Computed values

Task: estimate the r2SCAN result for Ta₃Nb₂W₃ in Immm.
Answer: average volume per atom 17.1 Å³/atom

Task: estimate the r2SCAN result for BaY₂Mo₄O₁₆ in C2/c.
Answer: average volume per atom 13.8 Å³/atom

Q: What does r2SCAN give for Zr2Ti2In3 in Cmmm?
A: The average volume per atom is 20.7 Å³/atom.

Q: What does r2SCAN give for DyRh₂Si₂ in I4/mmm?
A: The average volume per atom is 16.2 Å³/atom.

Q: What does r2SCAN give for LaFeSn3 in I4mm?
A: The average volume per atom is 24.9 Å³/atom.

Q: What does r2SCAN+U+rVV10 give for KMn5Cl12 in P21/m?
A: The average volume per atom is 24.0 Å³/atom.

Task: estimate the r2SCAN result for Rb3NaPb2F9 in P-3m1.
Answer: average volume per atom 19.1 Å³/atom

Q: What does r2SCAN give for BaTcF₆ in R3̄?
A: The average volume per atom is 14.3 Å³/atom.

Q: What does r2SCAN give for La₅Mg₄In₄ in I4/m?
A: The average volume per atom is 29.9 Å³/atom.

Q: What does r2SCAN+rVV10 give for ErHBr₂ in R3m?
A: The average volume per atom is 21.4 Å³/atom.

Task: estimate the r2SCAN result for La3Mg3IrIn2 in P-62m.
Answer: average volume per atom 26.9 Å³/atom

Q: What does r2SCAN+U give for NaMgMn₂O₄ in P1̄?
A: The average volume per atom is 10.4 Å³/atom.

Q: What does r2SCAN give for Hf₂RuAu₃ in P4mm?
A: The average volume per atom is 17.8 Å³/atom.

Q: What does r2SCAN+U+rVV10 give for Cs2AgCrI6 in Fm-3m?
A: The average volume per atom is 38.0 Å³/atom.

Q: What does r2SCAN give for UAsS in P4/nmm?
A: The average volume per atom is 21.4 Å³/atom.
When it is measured, the volume is 20.41 Å³/atom (diffraction).

Task: estimate the r2SCAN result for Cu6InAl in Pmm2.
Answer: average volume per atom 12.9 Å³/atom